Computed values

[optPBE-vdW] tetragonal LaRuAuGa2 [P4/nmm]: D(E) averaged from about 0.2 eV below to about 0.2 eV above E_F = 0.792 states/eV per atom
[PBEsol] HfZrO2Se2 [Pmm2], at 6 GPa: lattice parameter along the a axis = 3.872 angstrom, length of lattice vector b = 3.879 angstrom, cell length c = 7.395 angstrom, ρ = 6.873 g/cc, nearest-neighbor distance averaged over all atoms = 2.187 angstrom, minimum first-shell distance around Hf = 1.953 angstrom
[PBEsol] monoclinic Pt2Cu3Au3 [P2/m], P2/m site ordering, fraction of unlike pairs = 67%: E_form = -0.07 eV/atom
[PBE0] AlAs [Pa-3], on the lattice of GaAs: computed smallest direct gap = 1.713 eV; vs experimental value: unstrained AlAs (phase not stated): smallest direct gap = 3.13 eV (4 K)
[PBEsol] tetragonal ZrTiMn2Cu8Ga4 [I4/mmm]: D(E) averaged from about 0.4 eV below to about 0.4 eV above E_F = 0.382 states/eV per atom, electron spin polarization in an energy window around E_F = 11.37 %, max. atomic spin moment m_s = 3.526 Bohr magnetons
[LMBJ] tetragonal In3PAs2 [I-4m2]: electron band mass = 0.06 m_0
[HSE06] Cs4Ag2PAs [Amm2], -1.6% biaxial strain in the (100) plane: computed E_g = 1.64 eV
[HSE06] tetragonal SrTiO3 [I4/mcm], -0.75% biaxial strain in the (110) plane: out-of-plane strain ε_⊥ for the (110) orientation = 0.504 %
[MACE-MPA-0 (machine-learned potential)] tetragonal Ba3Bi2Se7 [I4/mmm] (remark: without LO-TO splitting): highest phonon wavenumber at q = 0 (without LO–TO splitting) = 214 cm-1
[PBEsol] cubic CrFe2Pd [Fm-3m] (remark: not the ground state; doubtful): net magnetic moment μ = 0.77 Bohr magnetons per atom
[HSE06+D3(BJ)] triclinic C6H5ClN2 [P-1] (remark: doubtful: the cell isn't fully relaxed): computed E_g = 3.51 eV
[HSEsol] Zr3AlN [Cmcm], +3% uniaxial strain along [001]: D(E) averaged from about 0.2 eV below to about 0.2 eV above E_F = 0.366 states/eV per atom, strain energy per atom = 10.58 meV/atom, axial stress under uniaxial loading (tensile positive) = 6.448 GPa
[r²SCAN+D3(BJ)] tetragonal carbon dioxide [P4_2/mnm] (remark: doubtful: two programs disagree under rVV10): directional harmonic mean hole mass ⟨1/m_h*⟩⁻¹ = 3.377 m_0
[r²SCAN] tetragonal TiIrNi2Ge2 [P4mm]: E_form = -0.37 eV/atom
[vdW-DF-cx] trigonal Ba3Sc2HfO9 [P-3m1]: D(E) averaged from about 0.4 eV below to about 0.4 eV above E_F = 0.795 states/eV per atom
[AM05] cubic TiAg [Pm-3m]: E_form = 0.15 eV/atom; vs experimental value: TiAg (P4/nmm): formation enthalpy = -3.199 kJ/mol (powder, direct synthesis calorimetry)